Q: What does rev-vdW-DF2 give for W3Se4STe in #1?
A: The CBM effective mass is 0.63 m₀.

Q: What does LDA give for a neutral Al vacancy in GaAlS3 in R32 (70-atom cell) (remark: doubtful: the moment doesn't fit the electron count, so bands are partly filled on this k-mesh)?
A: The net spin magnetic moment per cell is 1.595 μB and the largest on-site spin moment is 0.244 μB.

Q: What does HSE12 give for Pb substituting for Ge in La4GeAs2 in I-42d (1 in 4)?
A: The density of states within about 0.4 eV of the Fermi energy is 0.604 states/eV per atom.

Task: estimate the PBEsol result for Sc5Ge2Te2 in #64.
Answer: density of states within about 0.4 eV of the Fermi energy 0.805 states/eV per atom

Task: estimate the r2SCAN result for LaSc3Al4O12 in #229.
Answer: calculated band-gap energy 2.10 eV

Q: What does PBEsol give for a substitutional Zr impurity at the Cd site (ZrCd) in wurtzite cadmium sulphide in #186 (1 in 18) (remark: doubtful: the moment doesn't fit the electron count, so bands are partly filled on this k-mesh)?
A: The net spin magnetic moment per cell is 1.75 μB and the largest on-site spin moment is 0.641 μB.

Task: estimate the r2SCAN result for the (110) surface of TiRuRhZn in #99 (8.6 Å film).
Answer: density of states within about 0.2 eV of the Fermi energy 0.576 states/eV per atom

Q: What does BEEF-vdW give for a neutral Tl vacancy (site 1 of 2) in Tl6SI4 in P4/mnc (44-atom cell) (remark: doubtful: the moment doesn't fit the electron count, so bands are partly filled on this k-mesh)?
A: The net spin magnetic moment per cell is 0.749 μB and the largest on-site spin moment is 0.152 μB.

Task: estimate the PBEsol result for a neutral W antisite on the Pt site (WPt) (site 2 of 2) in WPt3 in #59 (32-atom cell, W-rich).
Answer: E_form 0.09 eV

Task: estimate the PBEsol result for the (100) surface of Ti5WZn2 in #139 (4.5 Å film).
Answer: γ_surf 2.06 J m⁻²

Q: What does r2SCAN+D3(BJ) give for a neutral Ga antisite on the Ag site (GaAg) in LaAu4AgGa2 in #166 (32-atom cell)?
A: The density of states within about 0.4 eV of the Fermi energy is 0.345 states/eV per atom.

Q: What does HSE06 give for a substitutional Ga impurity at the Zn site (GaZn) in K4ZnSb2 in #166 (1 in 4) (remark: doubtful: differences from other cells or methods may come from unequal k-meshes, smearings or other settings)?
A: The calculated widest gap in the density of states around E_F is 0.975 eV.

Task: estimate the r2SCAN+D3(BJ) result for a substitutional N impurity at the O site (NO) (next to 1 Ge and 2 Zr) in Zr2TiGeO8 in #65 (1 in 32).
Answer: net spin magnetic moment per cell 1 μB and largest on-site spin moment 0.660 μB

Task: estimate the PBEsol result for the (010) surface of ScAgF4 in #14 (10.3 Å film).
Answer: valence band maximum below the vacuum level 6.55 eV

Q: What does MS1 give for a substitutional Ga impurity at the Ge site (GaGe) in LaCu3Ge2 in #194 (1 in 12) (remark: doubtful: it includes the strain energy of another functional's geometry)?
A: The energy of substitution is 0.08 eV.

Q: What does PBEsol give for a neutral Se antisite on the Hg site (SeHg) (site 4 of 5) in CdHg5SeTe5 in #1 (24-atom cell, from the pure elements)?
A: The E_form is 1.52 eV.

Task: estimate the PBEsol result for gadolinium(III) telluride (Gd2Te3) in #62.
Answer: ΔE_f -1.47 eV/atom

Task: estimate the vdW-DF3-opt1 result for the (110) surface of HfPd5In4 in #123 (9.4 Å film) (remark: doubtful: it includes the strain energy of another functional's geometry).
Answer: γ_surf 1.11 J m⁻²

Q: What does LDA give for a neutral B self-interstitial (B_i) in Zr6BI12 in #148 (38-atom cell)?
A: The density of states within about 0.4 eV of the Fermi energy is 0.338 states/eV per atom.

Q: What does HISS give for FrVTe2 in C2/c?
A: The net magnetic moment μ is 0.50 Bohr magnetons per atom.

Task: estimate the HSE06 result for beta-manganese pyrovanadate in #12.
Answer: mean atomic volume 12.9 Å³/atom
Experimentally, it has a volume of 12.85 Å³/atom (diffraction).

Q: What does MS1 give for a substitutional Hf impurity at the vanadium site (Hf_V) (site 1 of 2) in indium vanadate-I (1 in 4) (remark: doubtful: it includes the strain energy of another functional's geometry)?
A: The energy of substitution is -0.54 eV.

Task: estimate the HISS result for the (010) surface of BaAu4As2 in C2/m (13.2 Å film).
Answer: calculated band-gap energy 0.19 eV

Q: What does HSE06+D3(BJ) give for a substitutional Sb impurity at the Se site (SbSe) (site 6 of 7) in ordered HfSe1.75Te0.25 in #156 (1 in 21)?
A: The density of states within about 0.4 eV of the Fermi energy is 0.148 states/eV per atom.

Task: estimate the r2SCAN result for a substitutional P impurity at the O site (PO) in Ca3Cu2O4Cl2 in #139 (25% P).
Answer: density of states within about 0.4 eV of the Fermi energy 0.319 states/eV per atom

Q: What does r2SCAN+D3(BJ) give for the (100) surface of ScAgSe2 in #19 (7.9 Å film)?
A: The calculated lowest direct bandgap is 1.895 eV.

Task: estimate the r2SCAN result for the (100) surface of ZrTaAg in P4/nmm (6.8 Å film).
Answer: γ_surf 2.03 J m⁻²

Q: What does r2SCAN+D4 give for CdHg3Se2S2 in #35 (remark: doubtful: it includes the strain energy of another functional's geometry)?
A: The mixing energy relative to CdHg3Se4 and CdHg3S4 in the P-43m structure is 5.234 meV atom⁻¹.

Q: What does HSE06 give for the (001) surface of CsTl4I5 in #71 (12.5 Å film)?
A: The valence band maximum below the vacuum level is 5.69 eV.

Q: What does HSE06 give for a neutral As antisite on the Se site (AsSe) (site 1 of 2) in Y6GaAs2Se3 in #12 (36-atom cell)?
A: The density of states within about 0.4 eV of the Fermi energy is 0.218 states/eV per atom.

Task: estimate the r2SCAN result for a substitutional In impurity at the Ga site (InGa) in CuGa2AsS2 in #119 (1 in 10).
Answer: median of the energy distribution of optical transitions 4.611 eV

Task: estimate the rVV10 result for Sn2WMoS8 in P-6m2.
Answer: ΔE_f -0.47 eV/atom